Simulation summary

GeSi7 in Pm (+2.4% [001] uniaxial strain) was studied in GFN1-xTB (tight binding), where its atomic volume equals 23 Å3/atom. Within DFT-PBE, TiWO5 in Amm2 (+1.6% [010] uniaxial strain) is found to have an average DOS within approximately ±0.2 eV of the Fermi level of 0.074 states/eV per atom. Within DFT-PBEsol, Pb2TiSnO6 in Pmm2 ([010]–[001] shear strain: +1.8%) is found to have a ΔE vs. the undeformed cell of 0.246 meV/atom and a shear component of the stress tensor of 0.677 GPa. Fe3Ni3C2 in C2 was studied in revPBE, where its average DOS within approximately ±0.2 eV of the Fermi level equals 0.759 states/eV per atom, its spin polarisation of the electronic states near the Fermi level equals -29.75 % and its largest atomic spin magnetic moment equals 2.000 μ_B. zinc-blende InN was studied in GFN1-xTB (tight binding), where its bulk modulus K equals 77 GPa. Measurements on InN (wurtzite, P63mc) find a bulk modulus of 140 GPa (X-ray). Within DFT-PBE, GeSi2N4 in R3m (+3% uniaxial strain along [0001], other dimensions held) (remark: without LO-TO splitting) is found to have a highest Γ-point phonon frequency of 875 cm-1. AgAlCl2Br2 in Cm was studied in PBE+D3(BJ), where its harmonic average of the effective mass of holes over crystal directions equals 1.553 m₀. Within DFT (LDA), WSTe in P-3m1 (-2.25% biaxial strain in the (0001) plane) is found to have a lowest Γ-point phonon frequency excluding acoustic modes (imaginary reported as negative) of 29.39 cm-1. Within DFT-PBEsol, TbAu2In in Fm-3m is found to have a formation energy of -0.7 eV per atom. Within SevenNet-0 (machine-learned potential), NaLaPb2O6 in Amm2 (remark: without LO-TO splitting) is found to have a highest Γ-point phonon frequency of 586 cm-1. KAlF4 in I-4m2 was studied in DFT-r2SCAN, where its formation energy equals -3.5 eV per atom. Within DFT-PBEsol, SiO2 in P6522 (-0.75% [0001] uniaxial strain) (remark: without LO-TO splitting) is found to have a highest Γ-point phonon frequency of 1242 cm-1. As measured, unstrained SiO2 (rutile (stishovite), P42/mnm) has a highest zone-centre phonon of 967 cm⁻¹ (Raman scattering). Within WC, MnPd5Ni6 in P4/mmm is found to have a magnetic moment per atom of 0.7 μ_B/atom. Within SevenNet-0 (machine-learned potential), TaNbO5 in Pm is found to have an atomic volume of 14 Å3/atom. MnZn3SeTe3 in Amm2 (at 2 GPa) was studied in DFT (LDA), where its largest atomic spin magnetic moment equals 4.096 μ_B. Within DFT-PBEsol, α-PbF2 in Pnma (+3.6% (001) biaxial strain, out-of-plane dimension fixed) is found to have a lowest Γ-point phonon frequency excluding acoustic modes (imaginary reported as negative) of 26.94 cm-1, a direction-averaged optical dielectric constant of 3.536 and an orientationally averaged refractive index in the long-wavelength limit of 1.881. As measured, unstrained PbF2 (Pnma) has a refractive index of 1.847 (at 589 nm, cation coordination 9, mean if anisotropic). As measured, unstrained PbF2 (phase not stated) has an electronic permittivity of 3.08. Ti2PdNiSi4 in Pm (ε = +3.6% along [001], all other strain components zero) was studied in DFT-r2SCAN, where its average DOS within approximately ±0.2 eV of the Fermi level equals 0.441 states/eV per atom. Within MACE-MPA-0 (machine-learned potential), TiMoN2 in Pmm2 is found to have a VRH shear modulus G of 147.7 GPa, a Young's modulus (Voigt–Reuss–Hill average) of 391.9 GPa, a ν (Hill average) of 0.327, a v_L (polycrystal) of 8.890 km/s, a v_t (polycrystal) of 4.510 km/s and a Debye temperature derived from elastic moduli of 702.7 K. Within PBE+U, Y2MnSbO7 in Imma is found to have an atomic volume of 13 Å3/atom. rutile (TiO2) (-0.5% biaxial strain parallel to (001)) was studied in MACE-MPA-0 (machine-learned potential) (remark: without LO-TO splitting), where its highest Γ-point phonon frequency equals 770 cm-1. Experimentally, unstrained TiO2 (rutile, P42/mnm) has a highest zone-centre phonon of 826 cm⁻¹ (Raman). RbAlHf2S5O in Amm2 was studied in HSE06@PBE, where its computed band gap equals 2.0 eV. nitratine (NaNO3) (-1.5% biaxial strain parallel to (11-20)) was studied in DFT-PBE, where its lattice parameter a equals 5.118 angstrom, its unit-cell parameter c equals 16.78 angstrom, its D_calc equals 2.197 g cm⁻³, its average nearest-neighbor distance equals 1.494 angstrom, its distance from nitrogen to the closest atom in its first coordination shell equals 1.267 angstrom and its longest N bond length in the first coordination shell equals 1.267 angstrom. Experimentally, unstrained NaNO3 (R-3c) has a density of 2260 kg/m³, or 2.26 g/cm³ (solid). Experimentally, unstrained NaNO3 (calcite type, R-3c) has a = 5.07, c = 16.81 Å (single crystal, Laue X-ray diffraction). ZrGeO4 in P-421m was studied in DFT-PBEsol, where its elastic tensor component C13 equals 153.5 GPa, its elastic tensor component C33 equals 454.6 GPa, its elastic tensor component C44 equals 107.4 GPa, its ν (Hill average) equals 0.284, its v_L (polycrystal) equals 7.891 km/s and its v_t (polycrystal) equals 4.333 km/s. Within SevenNet-0 (machine-learned potential), InAlSn4O2 in P-6m2 is found to have a bulk modulus K of 32 GPa. Within PET-OMAD-S (machine-learned potential), Ga2AlN3 in P63mc is found to have a total energy with respect to the P3m1 configuration with 33% unlike-atom pairs of 0.104 meV/atom. Ga2TeS in P-6m2 (+1.5% biaxial strain parallel to (0001)) was studied in PBE+D3(BJ), where its ΔE vs. the undeformed cell equals 3.056 meV/atom and its direction-averaged in-plane stress σ_ip (positive for tension) equals 1.302 GPa. Within DFT-PBE, Pd4FePt3 in I4/mmm is found to have a computed band gap of 0.0 eV. CsSrCl3 in Cmcm (+1.5% biaxial strain parallel to (100)) was studied in SevenNet-l3i5+D3(BJ) (machine-learned potential), where its ΔE vs. the undeformed cell equals 1.996 meV/atom and its direction-averaged in-plane stress σ_ip (positive for tension) equals 0.615 GPa. Within DFT-PBE, Ni4GeSi3 in Pm (+2% biaxial strain parallel to (001)) is found to have a lattice parameter a of 5.362 angstrom, a cell length b of 3.432 angstrom, a unit-cell parameter c of 5.595 angstrom, a D_calc of 6.316 g cm⁻³, an average nearest-neighbor distance of 2.319 angstrom and a distance from nickel to the closest atom in its first coordination shell of 2.294 angstrom. Within DFT-r2SCAN, B2 NiMn in Pm-3m is found to have an average DOS within approximately ±0.2 eV of the Fermi level of 0.496 states/eV per atom, a ⟨v_F⟩ of 4.558 10⁵ m/s, a spin polarisation of the electronic states near the Fermi level of -36.86 %, a VRH shear modulus G of 59.38 GPa, a Young's modulus (Voigt–Reuss–Hill average) of 157.5 GPa and an elastic tensor component C11 of 185.6 GPa. TiPdSi2 in Pmc21 (+1.5% biaxial strain parallel to (001)) was studied in DFT-PBEsol, where its lattice parameter a equals 3.787 angstrom, its cell length b equals 4.829 angstrom, its unit-cell parameter c equals 6.392 angstrom, its D_calc equals 5.979 g cm⁻³, its average nearest-neighbor distance equals 2.463 angstrom and its distance from silicon to the closest atom in its first coordination shell equals 2.456 angstrom. Within EAM (force field), Al2Pb in P-3m1 (remark: without LO-TO splitting) is found to have a highest Γ-point phonon frequency of 232 cm-1.